First-principles data

We ran HSEsol on the (110) surface of cubic BaCl₂ (7.7 Å film) and found that its theoretical VBM–CBM gap is 5.71 eV.
When the (101̄0) surface of AsSr in P6̄2m, no. 189 (14.3 Å film) is calculated with DFT (PBEsol), the surface energy per unit area is 0.88 J/m2.
When InTe in P63/mmc is calculated with DFT-LDA, the V/N is 34.0 Å^3/atom. In the lab, InTe (Fm-3m) shows a volume of 29.22 Å³/atom (diffraction).
When the (001) surface of cubic NSc (18.1 Å film) is calculated with PBE+D2, the work function Φ is 3.60 eV.
When FeSi-type GeRu is calculated with DFT (PBE), the V/N is 14.6 Å^3/atom.
We ran r2SCAN meta-GGA on the (101) surface of Ga₄Ti₂Y in I4/mmm, no. 139 (8.3 Å film) and found that its DOS near EF (about ±0.2 eV) is 0.705 states/eV per atom.
We ran DFT-LDA on AsNiO₃ in R3m, no. 160 (remark: doubtful) and found that its DOS near EF (about ±0.4 eV) is 0.422 states/eV per atom.
We ran SevenNet-0+D3(BJ) (machine-learned potential) on the (001) surface of B1 CsI (15.3 Å film) and found that its surface energy per unit area is 0.11 J/m2.
When the (112̄0) surface of AsCe₂N in R3̄m, no. 166 (3.8 Å film) is calculated with DFT (PBEsol) (remark: doubtful), the DOS near EF (about ±0.2 eV) is 4.484 states/eV per atom.
When L10 CuNi is calculated with r2SCAN meta-GGA, the DOS near EF (about ±0.2 eV) is 1.215 states/eV per atom and the average electron speed at the Fermi level is 2.861 10⁵ m/s.
We ran DFT-LDA on a neutral Li interstitial in CuAu-ordered InGaSb2 in P-4m2 (32-atom cell) and found that its greatest distance moved by any host atom is 0.062 Å.
When a sheet of S₅Sb₄Te is calculated with DFT-LDA (remark: doubtful), the CBM depth below vacuum is 4.48 eV.